Calculated properties

[r²SCAN+rVV10] BaZnH (P4/nmm): D_calc = 4.46 g cm⁻³, formation energy ΔEcp relative to the most competing phases = 214 meV/atom, cohesive energy of the solid = 2.31 eV/atom, N(EF) = 0.36 per eV per atom
[r²SCAN+rVV10] Nb₂CSb₂ (P3̄m1): formation enthalpy = -0.41 eV/atom
[DFT (r2SCAN)] BaTiO3 (C2221): mean atomic volume = 13.7 Å³ per atom [lab value: BaTiO3 (R3m): volume 12.84 Å³/atom (diffraction)]
[DFT (PBE)] half-Heusler YNiBi (F-43m), compare: mixture: volume per atom (PBE) = 22.81 Å³ per atom, formation energy (DFT-PBE) = -0.692 eV/atom
[DFT (r2SCAN)] K₂Ag₂Cd (R3̄m): computed band gap = 0.00 eV
[DFT (r2SCAN)] Nb₂VN₃ (P6̄m2): mean atomic volume = 10.1 Å³ per atom
[optB86b-vdW] HCN (Imm2): net spin moment = 0.00 Bohr magnetons per atom
[DFT (r2SCAN)] LiBH₄ (Ama2): formation enthalpy = -0.35 eV/atom [lab value: LiBH4 (Pnma): formation enthalpy -190 kJ/mol (at 298 K, by solution calorimetry)]
[DFT (PBE)] Ba₂ZnGaH₉ (R3): formation enthalpy = -0.26 eV/atom
[DFT (r2SCAN)] MgS₂ (Pnma): TD-DFT reflectivity R at λ = 58.4 nm = 8.9 %, TD-DFT reflectivity R at λ = 30.4 nm = 0.18 %, attenuation length at a wavelength of 58.4 nm from time-dependent DFT = 22.3 nm, attenuation length at a wavelength of 30.4 nm from time-dependent DFT = 401.6 nm, ratio of the absorption depth at 30.4 nm to that at 58.4 nm = 18.0
[r²SCAN+rVV10] CaBr2 (P-3m1): D_calc = 3.44 g cm⁻³, cohesive energy of the solid = 4.02 eV/atom [lab value: CaBr2 (Pnnm): density 3.35 g/cm³ (298 K), cohesive energy 3.76 eV per atom (heats of formation)]
[r²SCAN, of the electrons alone, at long wavelengths] BaCd₂I₆ (P2/c): birefringence = 0.075, n = 2.010
[Boltzmann equation in PET-MAD, on a structure that the potential relaxed and DFT didn't] La₂Mg₃P₄ (P6₃/mmc), temperature: 300: ratio of coherences' conductivity κC to total lattice thermal conductivity at 300 K (Boltzmann equation, machine-learned force field) = 4 %, relative contribution of four-phonon processes to the scattering of heat-carrying modes at 300 K, from the Boltzmann transport equation with a machine-learned potential = 6 %, phonon mean free path at which the normalized cumulative κL reaches 0.5 (BTE with an MLFF, T = 300 K) = 22.4 nm
[hybrid DFT (HSE06)] InAlTe₃ (P6₁): computed band gap = 1.58 eV
[DFT (r2SCAN)] LiBaSb (P6₃/mmc): formation enthalpy = -1.15 eV/atom
[r²SCAN+rVV10] LiEr₃SiS₇ (P6₃) (remark: without LO-TO splitting): maximum zone-center phonon frequency (no LO-TO splitting) = 556 cm-1
[DFT (PBEsol)] Ba₂Ru₂AuB₂ (I4/mmm): 300 K nanowire resistivity for a square cross section 8 nm on a side = 73.3 μΩ·cm
[hybrid DFT (HSE06)] Na2SrSbH (I4/mcm): computed band gap = 0.84 eV
[DFT (r2SCAN)] BiSb₂Te (R3̄m): mean atomic volume = 31.6 Å³ per atom
[r²SCAN+rVV10] IrBr₃ (R3̄) (remark: without LO-TO splitting): maximum zone-center phonon frequency (no LO-TO splitting) = 224 cm-1
[DFT (r2SCAN)] Ti₆PtTe (Pm3̄): D_calc = 7.63 g cm⁻³, formation energy ΔEcp relative to the most competing phases = 15 meV/atom, cohesive energy of the solid = 5.05 eV/atom, N(EF) = 0.67 per eV per atom
[DFT (r2SCAN)] Y3ScS2 (P4mm): D_calc = 4.27 g cm⁻³, formation energy ΔEcp relative to the most competing phases = 20 meV/atom, cohesive energy of the solid = 5.21 eV/atom, N(EF) = 0.64 per eV per atom
[hybrid DFT (HSE06)] Zn₃O₂Se (Cmc2₁): computed lowest direct bandgap = 2.32 eV, D_calc = 5.73 g cm⁻³, formation energy ΔEcp relative to the most competing phases = 80 meV/atom
[DFT (r2SCAN)] Pb₃AsSe₂ (P3̄m1): mean atomic volume = 28.3 Å³ per atom
[HSE06+D3] SrBiTe₂Br (P3m1): computed band gap = 1.81 eV
[DFT (r2SCAN)] Cs₂PdI₆ (I4/mmm): high-frequency dielectric constant ε∞ = 8.34
[phonons alone in PBEsol, at 300 K] Lu2IrH2 (I4/mmm): 300 K mean free path of conduction electrons = 20.9 nm
[r²SCAN+rVV10] RbCaI₃ (R3̄c): D_calc = 3.86 g cm⁻³, formation energy ΔEcp relative to the most competing phases = 39 meV/atom, cohesive energy of the solid = 3.26 eV/atom
[DFT (r2SCAN)] Mn2Os7C (P-6m2): attenuation length at a wavelength of 30.4 nm from time-dependent DFT = 21.9 nm, attenuation length at a wavelength of 58.4 nm from time-dependent DFT = 3.7 nm, TD-DFT reflectivity R at λ = 30.4 nm = 1.47 %, TD-DFT reflectivity R at λ = 58.4 nm = 40.2 %
[DFT (r2SCAN)] NaAlGeO4 (P63): high-frequency dielectric constant ε∞ = 2.61
[DFT (r2SCAN)] CdGaAlTe₄ (I4̄): mean atomic volume = 32.7 Å³ per atom
[DFT (r2SCAN)] ThOS (P4/nmm): D_calc = 8.68 g cm⁻³, formation energy ΔEcp relative to the most competing phases = -103 meV/atom, cohesive energy of the solid = 7.25 eV/atom [lab value: density 8.78 g/cm³ (tetragonal)]